Simulation summary

Crystal	Symmetry	Case	Theory	Remark	E_form [eV per atom]	expt.
CdGa2Se4 (cadmium selenogallate)	P-42m, #111	-	WC	-	-0.6	-
MgCd2Pb3O6	Imm2, #44	-	r2SCAN+rVV10	-	-1.3	-
Li4TeSeO8	Amm2, #38	-	r2SCAN	-	-1.6	-
MgHg2	I4/mmm, #139	-	PBE+D3(BJ)	doubtful: it includes the strain energy of another functional's geometry	-0.2	formation enthalpy -60.5 kJ/mol (298 K, Knudsen effusion mass spectrometry)
Ge2STe	Cm	-	LDA	doubtful: it includes the strain energy of another functional's geometry	-0.2	-
MgZnNF	P-6m2, #187	-	SevenNet-0 (machine-learned potential)	-	-1.2	-
ordered Hf0.75Zr0.25Se2	P2/m, #10	2D sheet, 1-layer-thick film	PET-OMAD-S+D3(BJ) (machine-learned potential)	-	-1.1	-
Hf2Zr2S4TeSe3	-	2D sheet	AM05	doubtful: it includes the strain energy of another functional's geometry	-1.4	-
VW2Si4Ge2	Cm, #8	-	MACE-MPA-0 (machine-learned potential)	-	-0.3	-
MgCdGe2As4	I-4, #82	-	r2SCAN	-	-0.3	-
ScAlSe3	P3m1, #156	-	rSCAN	doubtful: it includes the strain energy of another functional's geometry	-1.5	-
ordered Sc0.5Ga0.5N	Pmmn, #59	-	PET-OMat-S (machine-learned potential)	-	-1.0	-
LiBC (lithium borocarbide)	P6_3/mmc, #194	-	PET-OMAD-S (machine-learned potential)	-	-0.4	-
Pb2Si3CGe4	Cm	-	RPBE	doubtful: it includes the strain energy of another functional's geometry	0.3	-
CuAg3Cl4	P-43m, #215	-	PET-OMAD-S (machine-learned potential)	-	-0.4	-
Hf5ZrNi3Pt3Ge6	Pmm2	-	PBE	doubtful: it includes the strain energy of another functional's geometry	-0.9	-
In3P2Sb	I-4m2, #119	-	PBEsol	-	-0.1	-
LiMgF3	Cmcm, #63	-	PBEsol	-	-3.3	-
AlInGa4N6	Cmm2, #35	-	r2SCAN	doubtful: it includes the strain energy of another functional's geometry	-0.3	-
CaTiO3 (calcium titanium trioxide)	Imma, #74	-	PBE	-	-3.2	CaTiO3 (Pnma): formation enthalpy -1661 kJ/mol, or -3.442 eV/atom (298 K, Kubaschewski's thermochemical tables)
Pd5PtGa2	I4/mmm	-	PBE	-	-0.4	-
Sr2CuO3	Immm	-	PBE	-	-2.1	-
Cs2PbGeI2Br4	I4/mmm	-	PBE	doubtful: it includes the strain energy of another functional's geometry	-1.2	-
C54 titanium disilicide	-	-	PBEsol	doubtful: it includes the strain energy of another functional's geometry	-0.7	formation enthalpy -42.9 kcal/mol, or -0.62 eV/atom (orthorhombic)